Calculated properties

Compound; Symmetry; Theory; Formation energy [eV atom⁻¹]; observed
double perovskite barium nickel tungstate; -; LAK; -2.69; -
cubic Laves phase CaAl₂; -; r2SCAN0; -0.34; formation enthalpy = -100 kJ/mol
delta-titanium hydride; Fm-3m; PBE+D3; -0.56; formation enthalpy = -140 kJ/mol
SiS2-type beryllium bromide; -; PBE; -1.04; formation enthalpy = -353.5 kJ/mol, or -1.221 eV/atom (298.15 K)
CuAu-I-type platinum manganese; -; r2SCAN+rVV10; -0.76; -
rock-salt chromium nitride; Fm-3m; revPBE+D3; -0.53; formation enthalpy = -117.2 kJ/mol (298 K)
PdSn₂; I4₁/acd; HSE06; -0.43; formation enthalpy = -150 kJ/mol, or -0.518 eV per atom (at 300 K, by direct drop calorimetry)
calcite (calcium carbonate); -; HSEsol; -2.42; formation enthalpy = -1206.9 kJ/mol (limestone (calcite), 298.15 K)